Computed values

| Formula | Space group | Theory | Remark | Volume [Å³/atom] | experiment |
|---|---|---|---|---|---|
| EuIn₂As₂ | P6₃/mmc | GGA-PBEsol | - | 26.9 | volume 27.42 Å³/atom (90 K, diffraction) |
| magnetite (iron(II,III) oxide) | Fd3̄m | rev-vdW-DF2 | - | 10.3 | volume 10.57 Å³/atom (diffraction) |
| trirutile cobalt antimonate | - | GGA-PBE | - | 11.7 | volume 11.14 Å³/atom (diffraction) |
| HfRh | Pm-3m | MS2 | - | 16.8 | volume 16.80 Å³/atom (diffraction) |
| BaGd₂ZnO₅ | Pnma | HSEsol | - | 13.9 | volume 14.36 Å³/atom (diffraction) |
| Cs2ZnGe3Se8 | P212121 | BEEF-vdW | - | 34.3 | volume 30.14 Å³/atom (293 K, diffraction) |
| Pb₄V₂O₄(Se₂O₅)(SeO₃)₄ | Fdd2 | GGA-PBE | - | 16.6 | volume 15.07 Å³/atom (296 K, diffraction) |
| OsO₄ (osmium tetroxide) | C2/c | r²SCAN+rVV10 | - | 14.8 | OsO4 (C2): volume 16.43 Å³/atom (diffraction) |
| ThMn12-type titanium beryllide | - | PBE0 | - | 8.5 | - |
| KYbSiS₄ | P2₁ | vdW-DF-cx | - | 23.8 | volume 24.10 Å³/atom (298 K, diffraction) |
| Pd2In3 | P-3m1 | r²SCAN+D3 | - | 19.6 | - |
| Pb₅S₂I₆ | C2/m | revTPSS | - | 36.6 | volume 35.26 Å³/atom (diffraction) |
| La₃Si₂ | P4/mbm | vdW-DF-cx | - | 26.9 | - |
| orthorhombic tin selenide | Pnma | revPBE | - | 30.1 | SnSe (Fm-3m): volume 27.27 Å³/atom (diffraction) |
| SnP2S6 | R3 | B3LYP | it relaxed far from the starting structure | 40.8 | - |
| Y₃Ga₅O₁₂ (yttrium gallium garnet) | Ia3̄d | rev-vdW-DF2 | - | 11.8 | volume 11.55 Å³/atom (diffraction) |
| Zr2Co | I4/mcm | r²SCAN+rVV10 | - | 18.4 | volume 18.62 Å³/atom (diffraction) |
| Li2In2SiS6 | Cc | rVV10 | - | 22.3 | volume 21.87 Å³/atom (296 K, diffraction) |
| magnesium aluminate spinel | Fd3̄m | GGA-PBEsol | - | 9.5 | volume 9.45 Å³/atom (diffraction) |
| NaSc(SeO₃)₂ | Pnma | r²SCAN+D4 | - | 14.1 | volume 14.24 Å³/atom (298 K, diffraction) |
| Cu₂Sb (dicopper antimonide) | P4/nmm | BLYP | - | 18.0 | volume 16.28 Å³/atom (diffraction) |
| rocksalt calcium telluride | Fm3̄m | SCAN | - | 32.4 | volume 31.93 Å³/atom (diffraction) |
| Rb₄Ge(P₂Se₆)₂ | Pca2₁ | MS2 | - | 31.8 | volume 30.18 Å³/atom (293 K, diffraction) |
| ZnCr₂O₄ (zinc chromite) | Fd3̄m | RPBE | - | 10.8 | volume 10.32 Å³/atom (298 K, diffraction) |
| TmAu₂ | I4/mmm | LAK | - | 21.3 | volume 19.69 Å³/atom (diffraction) |
| Co2TiGa | Fm-3m | MACE-MPA-0 (a learned potential that was trained on PBE), at its own relaxed structure and not DFT's | - | 12.3 | volume 12.50 Å³/atom (diffraction) |
| ZrW₂O₈ (zirconium tungstate) | P2₁3 | r²SCAN0 | - | 17.5 | volume 17.44 Å³/atom (diffraction) |
| orthorhombic germanium monosulfide | Pnma | optB86b-vdW | - | 20.7 | volume 20.54 Å³/atom (diffraction) |
| 1T-ZrS2 | P-3m1 | r²SCAN | - | 24.0 | - |
| CuCd(SeO₃)₂ | P2₁/c | r²SCAN+rVV10 | - | 13.9 | volume 14.13 Å³/atom (293 K, diffraction) |
| spinel ZnCr₂Se₄ | - | GGA-PBEsol | - | 20.0 | - |
| γ'-molybdenum monocarbide | P6₃/mmc | HSEsol | - | 10.1 | - |